Computed values

PET-OMat-S+D3(BJ) (machine-learned potential) run on SbScSe2Te in R3m finished: formation enthalpy = -0.82 eV atom⁻¹
SevenNet-0 (machine-learned potential) run on B2 PtTi in Pm-3m (remark: without LO-TO splitting) finished: highest optical phonon frequency at Γ = 80 1/cm
DFT (r2SCAN) run on Cu3PSb in P-6m2, at 15 GPa finished: theoretical E_g = 0.00 eV
DFT (r2SCAN) run on MgS5Zn4 in R3m, +3% biaxial strain in (0001), no Poisson relaxation finished: static ε_r = 8.9
DFT (PBE) run on Ag2PbSnS4 in C2/m, on the lattice of Ag2PbGeS4 finished: D(E) averaged from about 0.2 eV below to about 0.2 eV above E_F = 0.216 states/eV per atom
PBE0@PBE run on AgAsO3 in C2/c finished: theoretical E_g = 3.00 eV
DFT (PBE) run on cubic perovskite BaMoO3 in Pm-3m finished: D(E) averaged from about 0.2 eV below to about 0.2 eV above E_F = 0.373 states/eV per atom
PBE0 run on O4ScTa in Cmmm, -3.6% biaxial strain in (001), no Poisson relaxation finished: theoretical lowest direct band-gap energy E_dir = 4.968 eV
DFT (PBEsol) run on InLiMoO4 in Cm finished: mean radius of the first coordination shell around the indium site = 3.055 Å
DFT (PBE) run on SSe3V2, 2D sheet finished: formation enthalpy = -0.74 eV atom⁻¹
Stillinger-Weber (force field) run on HgZn2SeTe2 in P3m1, -1.2% biaxial strain in the (0001) plane finished: wavenumber of the lowest-lying optical phonon at the Brillouin zone centre (negative if imaginary) = 41.74 1/cm
DFT (PBEsol) run on ε-Ag3Sn, +1.6% (001) biaxial strain finished: mean atomic volume = 18.5 A^3/atom; vs experiment: unstrained Ag3Sn (Pmmn): volume 18.49 Å³/atom (diffraction)
DFT (PBEsol) run on AsMnZn in P4/nmm finished: mean atomic volume = 16.4 A^3/atom
DFT (PBE) run on MoP in P-6m2 finished: D(E) averaged from about 0.2 eV below to about 0.2 eV above E_F = 0.406 states/eV per atom, average Fermi velocity = 6.005 10⁵ m/s
revTPSS run on Se4Tl3V in I-43m (remark: doubtful) finished: direction-averaged hole mass m_h (harmonic mean) = 0.843 m_e
PET-MAD-S 1.6 (machine-learned potential) run on GaIn2P3 in Imm2, [010]–[100] shear strain: +1.12% finished: total energy per atom referenced to zero strain = 0.243 meV per atom, τ = 0.274 GPa